Compound; Space group; Case; Method; Remark; Result; experiment
V4BaNa2N8; No. 139; -; DFT-r2SCAN; -; formation energy per atom -1.01 eV/atom; -
NbRh; P4/mmm; (100) surface; r2SCAN+rVV10; -; surface formation energy 2.95 J/m2; -
neutral VV center with a back Sn atom in 3C-SiC with 2% ¹³C and 0.5% ²⁹Si; -; -; our DFT code (PBE, 216 sites) and PyCCE; -; "¹³C Fermi contact term at C1 78.3 MHz; nuclear memory count per defect centre 0.311; inhomogeneous dephasing time T2* 2.05 µs"; -
VTaO5; No. 15; -; DFT-HSE06; -; computed minimum direct band gap 3.84 eV; -
rock salt cerium phosphide; -; spin-restricted; r2SCAN+rVV10; -; average volume per atom 24.0 Å³ per atom; CeP (Fm-3m): volume 25.63 Å³/atom (diffraction)
Pt3Te2 (10-11); No. 155; -; DFT-r2SCAN; -; electron work function 4.54 eV; -
Al2MgSe4; No. 166; -; DFT-r2SCAN; -; magnetic moment per atom 0.00 Bohr magnetons per atom; -
three-coordinate fluorine with a neighboring aluminum atom in polar-phase HfO2 at a relative chemical potential Δμ(O) of −3.9 eV; -; -; VASP (PBEsol, Makov-Payne); Fermi level 2 eV below the conduction edge; E^f -0.112 eV; -
Ce in a {Y12}[Al5Ga3](Al7Ga5)O48 host; -; -; ΔSCF with PBEsol; -; luminescence energy 2.503 eV; -
Al2Pt2BaLi (0001); No. 164; -; r2SCAN+rVV10; -; surface formation energy 0.97 J/m2; -
AlPtTi; No. 194; -; DFT-r2SCAN; -; magnetic moment per atom 0.00 Bohr magnetons per atom; -
perovskite-type Rh3ScB; -; -; r2SCAN+rVV10; -; average volume per atom 13.6 Å³ per atom; volume 13.56 Å³/atom (diffraction)